Task: estimate the RPBE result for HfMoC₂ (R3̄m, #166).
Answer: theoretical Eg 0.0 eV

Q: What does GFN1-xTB (tight binding) give for 39R-SiC?
A: The theoretical Eg is 2.2 eV.
Experiment gives SiC (6H, P63mc) a band gap of 2.86 eV (300 K).

Task: estimate the PET-MAD-S 1.6+D3(BJ) (machine-learned potential) result for ZnCl₂ (R3̄m, #166) (at 1 gigapascals).
Answer: mean atomic volume 20 Å³/atom
Measurements on ZnCl2 (P21/c) at ambient pressure find a volume of 25.33 Å³/atom (diffraction).

Q: What does LDA give for CaMg2Sb2 (P-3m1) (on the lattice of CaMg2Bi2)?
A: The theoretical Eg is 0.8 eV.

Task: estimate the LDA result for VPt3Se8 (P-3m1) (+2% uniaxial strain along [1-100]).
Answer: electronic density of states near the Fermi level (within about 0.4 eV) 0.415 states/eV per atom, spin polarization near the Fermi level 36.57 % and largest single-site spin moment (m_max) 1.438 Bohr magnetons

Task: estimate the MACE-MPA-0+D3(BJ) (machine-learned potential) result for rutile SnO2 (P42/mnm) (at 12 GPa).
Answer: mean atomic volume 12 Å³/atom
In the lab, SnO2 (P42/mnm) at ambient pressure shows a volume of 11.92 Å³/atom (diffraction).

Q: What does PET-MAD-S 1.6 (machine-learned potential) give for MnP-type IrSi (Pnma)?
A: The formation enthalpy is -0.7 eV atom⁻¹.
As measured, it has a formation enthalpy of -128 kJ/mol, or -0.661 eV/atom (298 K).

Task: estimate the WC result for YAg (Pm3̄m, #221).
Answer: bulk elastic modulus 82 GPa
Experiment gives YAg (Pm-3m) a bulk modulus of 70.1 GPa (single crystal, from measured single-crystal elastic constants).

Q: What does PBE give for ZrFe4P2 (P42/mnm)?
A: The formation enthalpy is -0.7 eV atom⁻¹.

Task: estimate the PBEsol result for TiOsTe (F-43m).
Answer: mean atomic volume 19 Å³/atom

Q: What does ADP (force field) give for hexagonal close-packed Zr?
A: The C44 is 8.52 GPa, the Poisson's ratio (Voigt–Reuss–Hill average) is 0.435, the longitudinal wave velocity of the polycrystalline aggregate is 4.229 km/s, the transverse elastic wave velocity in the polycrystal is 1.436 km/s and the Debye temperature (elastic) is 170.6 K.
In experiments on Zr (P63/mmc), the C44 is 33.4 GPa (experimental value quoted from Landolt-Börnstein), the Poisson's ratio is 0.33 (298 K, crystal bar), the longitudinal speed of sound is 4650 m/s, or 4.65 km/s (hexagonal, 298 K), the transverse speed of sound is 2250 m/s (hexagonal, 298 K) and the Debye temperature is 290 K (hexagonal).

Task: estimate the PBEsol result for Co2NiSi6 (P-3m1) (at 6 GPa).
Answer: lattice parameter along the a axis 3.721 Å, unit-cell edge length c 9.171 Å, mass density 5.211 g/cc, average nearest-neighbor distance 2.263 Å, d_min(Co–first shell) 2.244 Å and longest Co–X distance (X = first-shell neighbor) 2.290 Å

Q: What does PBEsol give for BaCaTi2O6 (P4/mmm) (+1.5% biaxial strain in the (001) plane) (remark: doubtful)?
A: The strain energy is 5.812 meV atom⁻¹.

Task: estimate the PBE result for Nb2Se3 (P21/m).
Answer: electronic density of states near the Fermi level (within about 0.2 eV) 0.492 states/eV per atom

Q: What does PBEsol give for CrC₂ (P6/mmm, #191) (lattice parameters set to CrB₂ values)?
A: The electronic density of states near the Fermi level (within about 0.2 eV) is 0.638 states/eV per atom, the average band velocity magnitude at EF is 4.336 10⁵ m/s, the spin polarization near the Fermi level is 32.24 %, the largest single-site spin moment (m_max) is 2.038 Bohr magnetons, the Drude plasma energy ħω_p averaged over directions is 7.468 eV and the bare in-plane plasma frequency ωp,ab is 7.623 eV.

Q: What does MACE-MPA-0 (machine-learned potential) give for V2S5 (Cmmm) (at 0.5 GPa)?
A: The mean atomic volume is 21 Å³/atom.

Task: estimate the PBE result for InBAs₂ (P4̄m2, #115) (+1.5% equibiaxial strain in (001)).
Answer: ε⊥ (normal to the (001) plane) -1.068 %

Task: estimate the rev-vdW-DF2 result for Ca2OS (P-4m2) (remark: without LO-TO splitting).
Answer: ω_max(Γ) 340 1/cm

Q: What does PET-MAD-S 1.6 (machine-learned potential) give for LiPdGa₂ (Fm3̄m, #225) (+0.8% equibiaxial strain in (001))?
A: The softest optical mode frequency at q = 0 (negative if unstable) is 135.7 1/cm.

Q: What does PBE+D3(BJ) give for WMo₂S₄Se₂ (Cm, #8)?
A: The mh* (harmonic average over directions) is 0.736 mₑ.

Task: estimate the PBE result for tetragonal ZnF₂.
Answer: C33 178.6 GPa, C44 30.97 GPa, Poisson's ratio (Voigt–Reuss–Hill average) 0.343, longitudinal wave velocity of the polycrystalline aggregate 5.395 km/s, transverse elastic wave velocity in the polycrystal 2.638 km/s and Debye temperature (elastic) 382.2 K
Measurements on ZnF2 (P42/mnm) find a C33 of 192.2 GPa, a C44 of 39.5 GPa, a Poisson's ratio of 0.341 (rutile, 298 K, Hill average of single-crystal constants, ultrasonic pulse), a longitudinal speed of sound of 5.643 km/s (rutile, 296 K, isotropic Hill average from single-crystal elastic constants, ultrasonic pulse), a transverse speed of sound of 2.82 km/s (rutile, 296 K, isotropic Hill average from single-crystal elastic constants, ultrasonic pulse) and a Debye temperature of 280 K (rutile, powder, effective value, low temperature, Mössbauer and specific heat).

Q: What does PBE give for ZrRuN₂ (R3̄m, #166) (+2% equibiaxial strain in (0001))?
A: The softest optical mode frequency at q = 0 (negative if unstable) is 100.6 1/cm.

Q: What does PBEsol give for SnSi4C5 (Imm2)?
A: The formation enthalpy is 0.0 eV atom⁻¹.

Q: What does rev-vdW-DF2 give for NiZnN₂Cl₂ (Amm2, #38)?
A: The formation enthalpy is 0.2 eV atom⁻¹.

Task: estimate the LDA result for NiSi (Pmmn) (-1.2% uniaxial strain along [010]).
Answer: electronic density of states near the Fermi level (within about 0.2 eV) 0.269 states/eV per atom, average band velocity magnitude at EF 5.927 10⁵ m/s, strain energy 0.402 meV atom⁻¹ and tension-positive uniaxial stress -0.928 GPa

Q: What does SevenNet-0 (machine-learned potential) give for HfZrGe₂O₈ (Pm, #6)?
A: The formation enthalpy is -2.5 eV atom⁻¹.

Q: What does HSE06@PBE give for CaSnO₃ (R3̄, #148) (at 3 gigapascals)?
A: The theoretical minimum direct energy gap is 5.148 eV.

Task: estimate the PBE result for Rb2TeBr6 (Fm-3m) (on the lattice of Rb2TeCl6) (remark: without LO-TO splitting).
Answer: ω_max(Γ) 205 1/cm

Q: What does PBEsol give for FeCoNi (P3m1, #156)?
A: The mass density is 9.041 g/cc, the average nearest-neighbor distance is 2.456 Å, the lattice parameter along the a axis is 2.456 Å, the unit-cell edge length c is 6.099 Å and the average nearest-neighbor distance at the 12-coordinate Ni site is 2.463 Å.

Q: What does rigid-ion Morse (force field) give for TiSi₂O₆ (C2, #5)?
A: The mean atomic volume is 14 Å³/atom.

Q: What does MACE-MPA-0 (machine-learned potential) give for SrRuO₃ (I4/mcm, #140)?
A: The mean atomic volume is 13 Å³/atom.
Experiment gives SrRuO3 (Pnma) a volume of 12.08 Å³/atom (diffraction).

Task: estimate the PBE result for L10 PtZn (P4/mmm, #123).
Answer: lattice parameter along the a axis 2.875 Å, unit-cell edge length c 3.538 Å, mass density 14.79 g/cc, average nearest-neighbor distance 2.695 Å, d_min(Zn–first shell) 2.695 Å and longest Zn–X distance (X = first-shell neighbor) 2.875 Å
As measured, PtZn (P4/mmm) has a = 2.864, c = 3.51 Å (diffraction).